Computed values

When PbTiO2Te (I4mm) is calculated with HSE03, the calculated band gap is 0.00 eV. When ordered Sn0.5Ge0.5S0.5Se0.5 (Pm, monoclinic) is calculated with rev-vdW-DF2, the formation energy is -0.42 eV per atom. When Cd2SnMgO4 (P4mm, tetragonal) (at 7.5 GPa) is calculated with GGA-PBE, the lattice constant a is 3.914 Å, the lattice constant c is 6.976 Å, the density is 6.710 g/cm³, the mean distance to the nearest neighbour is 2.118 Å, the shortest distance from Cd to its first shell of neighbours is 2.296 Å and the longest distance from Cd to its first shell of neighbours is 2.302 Å. We ran GGA-PBEsol on NbSiC2 (P3m1) (P3m1 order with 38% unlike pairs) and found that its formation energy is 0.09 eV per atom. When BiSb3Se6 (R3m, rhombohedral) (-1.5% biaxial strain in the (0001) plane) is calculated with PBE+D3(BJ), the volume is 26.3 Å³ per atom. We ran MS2 on CrHfN2 (P4/mmm, tetragonal) and found that its density of states within about 0.2 eV of the Fermi level is 0.300 states/eV per atom, its mean Fermi velocity is 6.476 10⁵ m/s, its spin polarisation near the Fermi level is -8.05 % and its largest spin moment on one atom is 2.400 μB. When MgCd2Te3 (P3m1) is calculated with PET-OMat-S (machine-learned potential), the volume is 35.7 Å³ per atom. We ran SCAN on Pb2TiTaO6 (P4/mmm, tetragonal) (+1.6% uniaxial strain along [110], other dimensions held) (remark: doubtful) and found that its largest spin moment on one atom is 0.542 μB. We ran GGA-PBEsol on phenacite-type germanium(IV) nitride (started as P63/m) and found that its static dielectric constant is 10.2. In experiments on Ge3N4 (phase not stated), the static permittivity is 6.5 (film). We ran GGA-PBEsol on ordered Sn0.5Ge0.5O2 (Pnc2, orthorhombic) and found that its calculated band gap is 1.32 eV. We ran GGA-PBE on Na2LiAg2F5 (Imm2, orthorhombic) (at 12 GPa) and found that its lattice constant a is 2.986 Å, its lattice constant b is 4.582 Å, its lattice constant c is 16.71 Å, its density is 5.284 g/cm³, its mean distance to the nearest neighbour is 2.155 Å and its shortest distance from F to its first shell of neighbours is 1.922 Å. When WSiC2 (R3m) is calculated with GGA-PBEsol, the density of states within about 0.2 eV of the Fermi level is 0.395 states/eV per atom, the mean Fermi velocity is 3.426 10⁵ m/s, the Drude plasma energy (mean over directions) is 3.591 eV, the Drude plasma energy (in the basal plane) is 3.870 eV, the Drude plasma energy (along c) is 2.955 eV and the resistivity times mean free path, ρλ (mean over directions) is 15.59 10⁻¹⁶ Ω m². We ran WC on CuInO2 (copper indium oxide) (P3m1, trigonal) and found that its calculated band gap is 0.00 eV. We ran GGA-PBEsol on Ga2AlAsSb2 (P3m1) and found that its volume is 26.8 Å³ per atom. We ran r²SCAN on MnPS3 (manganese phosphorus trisulfide) (C2/m, monoclinic) (-1% biaxial strain in the (001) plane) and found that its calculated smallest direct gap is 1.810 eV. As measured, unstrained MnPS3 (monoclinic, C2/m) has a band gap of 3.0 eV. When ordered NiGe0.125Si0.875 (Pm, monoclinic) is calculated with GGA-PBEsol, the formation energy is -0.56 eV per atom. When NaSb3O9 (P6/mmm, hexagonal) (-2% biaxial strain in the (0001) plane) is calculated with LDA (remark: doubtful), the density of states within about 0.4 eV of the Fermi level is 0.509 states/eV per atom. We ran r²SCAN on SnPt2S3Se3 (P3m1, trigonal) (remark: doubtful: it includes the strain energy of another functional's geometry) and found that its formation energy is -0.41 eV per atom. We ran LAK on a sheet of TiSnF8 (-1% biaxial strain in its plane) and found that its electron affinity is 6.80 eV. We ran GGA-PBEsol on Mg2ZnO3 (P3m1, trigonal) (-2.4% biaxial strain in the (0001) plane) and found that its hole mass (harmonic mean over directions) is 0.989 m_e, its energy relative to the unstrained cell is 8.974 meV/atom and its mean in-plane stress, positive in tension is -5.098 GPa. We ran GGA-PBE on ordered W0.875Mo0.125 (C2/m, monoclinic) and found that its shortest distance from W to its first shell of neighbours is 2.752 Å and its longest distance from W to its first shell of neighbours is 2.756 Å. When ordered K1.5Na1.5Cu3As2 (Cm, monoclinic) (-2.25% biaxial strain in the (001) plane, other dimensions held) is calculated with GGA-PBE, the calculated band gap is 0.68 eV. We ran PET-OMat-S (machine-learned potential) on Mg3SeTe2 (P-3m1) and found that its lowest optical phonon at the zone centre (negative if imaginary) is 59.39 cm⁻¹. We ran GFN1-xTB (tight binding) on CSi7 (I-42m, tetragonal) and found that its shear modulus (Hill average) is 56.44 GPa, its Young's modulus (Hill average) is 144.2 GPa, its elastic constant C11 is 161.2 GPa, its elastic constant C12 is 81.64 GPa and its elastic constant C13 is 82.55 GPa. When PbZnS2 (P3m1) is calculated with rVV10, the volume is 26.8 Å³ per atom. When TiO2 (titania) (P3121, trigonal) is calculated with LDA+U, the calculated smallest direct gap is 3.879 eV. When TiO2 (anatase, I41/amd) is measured, the smallest direct gap is 3.5 eV. When CaH2 (calcium hydride) (Fm-3m, cubic) is calculated with GGA-PBE, the volume is 13.3 Å³ per atom. In experiments on CaH2 (Pnma), the volume is 11.98 Å³/atom (diffraction). When antiperovskite ZnCNi3 (+3% biaxial strain in the (001) plane, other dimensions held) is calculated with GGA-PBE, the mean distance to the nearest neighbour is 2.071 Å, the shortest distance from Zn to its first shell of neighbours is 2.705 Å and the longest distance from Zn to its first shell of neighbours is 2.745 Å. We ran HSEsol on 2H-Si0.5Ge0.5 and found that its calculated smallest direct gap is 1.054 eV. We ran rev-vdW-DF2 on ordered Sn0.2Ge0.8S0.6Te0.4 (R3m, rhombohedral) and found that its lattice constant a is 4.028 Å, its lattice constant c is 51.48 Å, its density is 5.239 g/cm³, its mean distance to the nearest neighbour is 2.720 Å, its shortest distance from Te to its first shell of neighbours is 2.818 Å and its longest distance from Te to its first shell of neighbours is 3.160 Å. When Ti4TaC2N3 (R3m, rhombohedral) is calculated with GGA-PBEsol, the volume is 9.8 Å³ per atom. When PdCoB2 (Pmn21, orthorhombic) (on the lattice of FeCoB2) is calculated with LDA, the density of states within about 0.2 eV of the Fermi level is 0.550 states/eV per atom.